DFT results

At the HSE06@PBE level, an ultrathin sheet of tetragonal SnPbO₂ [No. 129] (thickness of 2 layers) shows a computed band gap of 2.5 eV. At the optB86b-vdW level, monoclinic ordered W₀.₇₅Mo₀.₂₅Te₁.₇₅Se₀.₂₅ [No. 6] shows a computed band gap of 0.0 eV. According to AM05, half-Heusler TiCoSb [No. 216] has a computed band gap of 1.1 eV. At the PW91 level, cubic ordered Ca₀.₂₅Sr₀.₇₅ [No. 221] shows a computed band gap of 0.0 eV. At the WC level, rock-salt YSb(110) surface [No. 225] (13.0 Å slab) shows a computed band gap of 0.0 eV. At the HSE level, cubic SrTiO3 [Pm-3m] shows a computed band gap of 3.3 eV. When it is measured, the band gap is 3.2 eV (powder, photoelectrochemical photocurrent spectrum). At the RPBE level, the (100) surface of Mn2FeSn [Ama2] (6.3 Å film) shows a computed band gap of 0.0 eV. At the MS2 level, Cd4ZnSe4S [Cm] shows a computed band gap of 1.1 eV. At the GGA-PBEsol level, tetragonal TaSiC₂ [No. 115] shows a computed band gap of 0.0 eV. According to HSE, monoclinic ordered In₀.₇₅Ga₀.₂₅Te₀.₅Se₀.₅(100) surface [No. 5] (12.2 Å slab) (remark: doubtful: the cells may differ in a second way, such as a distortion that only some of them made, so their differences needn't come from the stated change) has a computed band gap of 1.0 eV. At the GGA-PBE level, the (010) surface of Si2N2O [Cmc21] (8.3 Å film) shows a computed band gap of 3.0 eV. According to HSE, rhombohedral ordered AlP₀.₅As₀.₅(11-20) surface [No. 160] (5.9 Å slab) has a computed band gap of 0.9 eV. According to HSE06@PBE, the (11-20) surface of MgCd2SeTe2 [P3m1] (4.5 Å film) has a computed band gap of 3.0 eV. At the GGA-PBEsol level, trigonal Al₂AsBi(11-20) surface [No. 156] (8.5 Å slab) shows a computed band gap of 1.0 eV. At the HSE level, trigonal LiInTe₂ [No. 156] shows a computed band gap of 0.6 eV. Experiment gives LiInTe2 (chalcopyrite, I-42d) a band gap of 1.46 eV. According to DFT-LDA, an ultrathin sheet of monoclinic PtNiO₄ [No. 12] (thickness 1 layer) has a computed band gap of 0.5 eV. At the GGA-PBE level, tetragonal CdCuF₄ [No. 140] (remark: doubtful) shows a computed band gap of 1.1 eV. According to GGA-PBEsol, tetragonal BaZn₂P₂(100) surface [No. 139] (7.9 Å slab) has a computed band gap of 0.2 eV. At the HSE06@PBE level, rock-salt LiCl(110) surface (14.3 Å slab) shows a computed band gap of 6.4 eV. As measured, bulk LiCl (Fm-3m) has a band gap of 9.4 eV. At the HSE06@PBE level, MgO [F-43m] shows a computed band gap of 5.4 eV. Experiment gives MgO (Fm-3m) a band gap of 7.7 eV (approximate). According to GGA-PBE, the (010) surface of HfZrSi4 [Amm2] (3.7 Å film) has a computed band gap of 0.0 eV. According to HSE, MoSeTe [P3m1] has a computed band gap of 0.4 eV. According to RPBE, orthorhombic ordered Sn₀.₂₅Si₀.₇₅(100) surface [No. 51] (film thickness: 7.9 Å, termination: H) has a computed band gap of 1.0 eV. According to HSE, tetragonal LiGaO₂(001) surface [No. 141] (4.3 Å slab) has a computed band gap of 2.6 eV. As measured, bulk LiGaO2 (orthorhombic, Pna21) has a band gap of 5.6 eV. According to PW91, a slab cut parallel to the (010) plane of Ga₂AlAsSb₂ (t_film ≈ 9 Å, surface ∥ parent {100}_tet) has a computed band gap of 0.8 eV. At the HSE level, cubic CoSbS [No. 198] shows a computed band gap of 1.3 eV. Experimentally, CoSbS (Pbca) has an optical gap of 0.62 eV (roughly, below 200 K, by extrapolating the optical absorption edge, on a single crystal). According to WC, orthorhombic GaAl₂P₃(100) surface [No. 44] (7.7 Å slab) has a computed band gap of 1.3 eV. According to GGA-PBE, cubic MoRu₂Al(110) surface [No. 225] (4.3 Å slab) has a computed band gap of 0.0 eV. At the GGA-PBEsol level, the (110) surface of Ta2V [I4/mmm] (6.7 Å film) shows a computed band gap of 0.0 eV. According to GGA-PBE, a slab cut parallel to the (11-20) plane of BiSb (thickness: approx. 9 Å) has a computed band gap of 0.2 eV. At the HSE06@PBE level, monoclinic CdSiO₃ [No. 8] shows a computed band gap of 2.5 eV. In experiments on CdSiO3 (P21/c), the band gap is 5.1 eV (powder, 10 K, synchrotron UV-VUV luminescence excitation edge). At the GGA-PBEsol level, orthorhombic LaLuZr₂O₇ [No. 74] shows a computed band gap of 3.0 eV.